intermetallic Cu3Pt (space group Pm-3m, No. 221) by PBEsol -> D(E) averaged from about 0.4 eV below to about 0.4 eV above EF 0.401 states/eV per atom
Th4O4Se3S (space group I4mm, No. 107) by SevenNet-0 (machine-learned potential) -> cell volume per atom 19.0 Å3/atom
WZrSeTe3 (space group P3m1, No. 156), substitutional Sb impurity at the Zr site, on 1 of 4 sublattice sites by PBE+rVV10L (remark: doubtful: it includes the strain energy of another functional's geometry) -> substitutional energy 3.30 eV
lithium niobate (LiNbO3), thin film exposing the (0001) face, thickness: approx. 9 Å by PBE -> CBM depth below vacuum 2.57 eV
GeTiO3 (space group R-3), sheet, 1 layer by LDA (remark: doubtful: it includes the strain energy of another functional's geometry) -> heat of formation -2.51 eV/atom
3R-NbS2 (space group R3m), sheet, 1 layer by PET-OMat-S (machine-learned potential) (remark: doubtful: it includes the strain energy of another functional's geometry) -> heat of formation -1.02 eV/atom
scheelite-type PWO (001) (space group I41/a, No. 88), thickness t = 12.3 Å by HSE06@PBE -> theoretical E_gap 4.71 eV [expt.: bulk PbWO4 (I41/a): band gap 4.7 eV (thermoluminescence and photocurrent)]
rutile germania (001) (space group P42/mnm, No. 136), thickness t = 8.7 Å by PBE+rVV10L -> ionization energy 7.03 eV
Pb2SSe (space group R-3m, No. 166) by PBEsol -> lattice parameter along the a axis 4.241 Å, c-axis lattice parameter 20.77 Å, theoretical density 8.092 g/cc, avg. NN distance rNN 2.979 Å, separation of the closest pair of atoms 2.960 Å
HfZr2CN2 (space group Immm, No. 71) by vdW-DF-cx (remark: doubtful: it includes the strain energy of another functional's geometry) -> heat of formation -1.86 eV/atom
Mo4S6TeSe (space group Cm), neutral S-on-Mo antisite (site 4 of 4), 24-atom cell, from the pure elements by r2SCAN+D3(BJ) -> defect formation energy 5.35 eV
RuCuAl4 (space group P4/nmm), (100) surface, 8.3 Å film by WC -> electron work function 4.03 eV
intermetallic La3Sc (space group Pm-3m, No. 221) by r2SCAN -> bulk modulus B 31 GPa
Li6O2ClBr (space group P4/mmm), neutral Br vacancy, 40-atom cell, from the pure elements by PET-OMat-S (machine-learned potential) -> defect formation energy 3.91 eV
InGaZnO4 (space group R3m), (11-20) surface, 6.7 Å film by HSE06@PBE -> ionization energy 7.67 eV
Si3P4 (space group I-43d, No. 220), neutral P-site vacancy, 28-atom simulation cell, Si-rich chemical potentials by revTPSS (remark: doubtful: it includes the strain energy of another functional's geometry) -> defect formation energy 2.19 eV
aluminum indium gallium sulfide (AlInGa2S6) (space group R3, No. 146), neutral In self-interstitial, 30-atom simulation cell by LDA -> greatest distance moved by any host atom 0.505 Å
intermetallic Li3Ag (space group Fm-3m, No. 225) by PBEsol -> D(E) averaged from about 0.4 eV below to about 0.4 eV above EF 0.366 states/eV per atom
palladium tin germanide (Pd2SnGe) (space group Pmn21, No. 31) by r2SCAN+rVV10 -> D(E) averaged from about 0.2 eV below to about 0.2 eV above EF 0.218 states/eV per atom
intermetallic ThAu (space group Cmcm, No. 63), neutral Au-site vacancy, (001) biaxial strain ε = +1.5%, 24-atom cell, Au-rich limit by PBEsol -> defect formation energy 2.18 eV
barium lanthanum niobium oxide (Ba2LaNbO6) (space group C2/m, No. 12), substitutional Cl impurity at the O site (3-fold site), on 1 of 18 sublattice sites by rSCAN -> theoretical max. energy gap near EF 3.571 eV, theoretical energy of the lowest unoccupied state relative to the highest occupied state 0.000 eV
SnGe3Te4 (space group Cm), (010) surface, 10.6 Å film by PET-MAD-S 1.6 (machine-learned potential) -> surface energy σ 0.38 J/m^2
sodium yttrium scandium sulfide (NaY2ScS4) (space group C2/m, No. 12), (010) surface plane, thickness t = 7.7 Å by r2SCAN -> electron work function 2.71 eV
PtPBr (space group P3m1, No. 156), neutral antisite Br on the Pt sublattice, relative to the pure elements, supercell of 27 atoms by PET-MAD-S 1.6 (machine-learned potential) (remark: doubtful: it includes the strain energy of another functional's geometry) -> defect formation energy 1.41 eV
zirconium dioxide (ZrO2) (space group Pca21, No. 29), neutral O-site vacancy (4-fold site), 24-atom simulation cell, Zr-rich chemical potentials by MACE-MPA-0 (machine-learned potential) -> defect formation energy 0.78 eV
BP, (110) film, about 8 Å thick by r2SCAN -> ionization energy 5.85 eV
copper gallium tungsten oxide (CuGaW2O8) (space group C2/c, No. 15) by r2SCAN -> orientationally averaged effective hole mass (harmonic average) 2.511 m₀
cesium bismuth niobium bromide (Cs4BiNbBr12) (space group R-3m, No. 166) by PBE -> lattice parameter along the a axis 8.102 Å, c-axis lattice parameter 39.57 Å, theoretical density 3.969 g/cc, avg. NN distance rNN 2.935 Å, ⟨dNN⟩ for Br 2.719 Å
CoPtGeSi (space group P21), (100) surface, 4.8 Å film by PBE -> D(E) averaged from about 0.2 eV below to about 0.2 eV above EF 0.874 states/eV per atom
magnesium metasilicate (MgSiO3) (space group Pnma, No. 62), (001) surface plane, thickness t = 9.7 Å by HSE06@PBE -> theoretical minimum direct energy gap 5.210 eV [expt.: bulk MgSiO3 (enstatite, Pbca): band gap 8.8 eV (300 K, normal-incidence specular reflectance)]
silver antimony telluride (AgSbTe2) (space group R-3m, No. 166), (11-20) surface plane, thickness t = 8.7 Å by r2SCAN -> CBM depth below vacuum 3.97 eV
intermetallic CuIn2 (010) (space group C2/m, No. 12), thickness t = 6.9 Å by RPBE -> electron work function 4.08 eV